Crystal  Space group  Case  Functional  Result  measured
NiAs-type palladium antimonide  -  biaxial ε∥ = +2%, (0001) plane  PET-OMAD-S (machine-learned potential)  V/N 20.6 Å^3/atom  unstrained PdSb (P63/mmc): volume 20.10 Å³/atom (diffraction)
rock salt calcium telluride  -  -  PBEsol  a-axis length 6.297 Å; crystal density 4.460 g/cm3; average nearest-neighbor distance 3.149 Å; shortest bond length from Ca to its first coordination sphere 3.149 Å; maximum distance from Ca to its first-shell neighbors 3.149 Å  a = 6.35 Å (NaCl type, 298 K), density 4.33 g/cm³ (B1)
Ti2CIn MAX phase  -  -  PBEsol  300 K lattice-scattering resistivity in the basal plane 8.608 μΩ·cm; phonon contribution to the c-axis resistivity at 300 K 40.09 μΩ·cm; λep 0.128; conduction-electron mean free path at 300 K 18.65 nm  resistivity 20 μΩ cm (300 K)
YScAlN3  P3m1  -  SevenNet-l3i5 (machine-learned potential)  formation energy from the elements -1.48 eV/atom  -
AgNi2Sn  Fm-3m  -  WC  density of electronic states g(E) within roughly 0.2 eV on either side of the Fermi level 0.549 states/eV per atom; ⟨vF⟩ 6.331 10⁵ m/s  -
delafossite ScCuO2  R-3m  -  PBEsol  second-order elastic constant C33 397.4 GPa; second-order elastic constant C44 19.44 GPa; Poisson's ratio (Voigt–Reuss–Hill average) 0.358; polycrystalline longitudinal sound velocity 6.757 km/s; shear sound speed (polycrystalline) 3.179 km/s; Debye temperature from elastic constants 458.7 K  -
PdIn  Pm-3m  -  PBEsol  V/N 17.2 Å^3/atom  -
PdNiSn2  P-3m1  -  PBEsol  density of electronic states g(E) within roughly 0.2 eV on either side of the Fermi level 0.484 states/eV per atom; ⟨vF⟩ 7.515 10⁵ m/s; Voigt–Reuss–Hill shear modulus 43.29 GPa; Hill Young's modulus EH 116.5 GPa; second-order elastic constant C11 160.6 GPa; second-order elastic constant C12 112.1 GPa  -
GeC (germanium carbide)  R-3m  -  PBEsol  theoretical Eg^dir 1.637 eV  -
VMo3N4  P-6m2  -  LDA  density of electronic states g(E) within roughly 0.2 eV on either side of the Fermi level 0.469 states/eV per atom  -
TiMoC  R3m  -  r2SCAN  product of resistivity and electron mean free path in the ab plane 15.83 10⁻¹⁶ Ω m²; ρλ product along [001] 12.88 10⁻¹⁶ Ω m²  -
TiAgGa2  I-4m2  -  PBE  V/N 16.7 Å^3/atom  -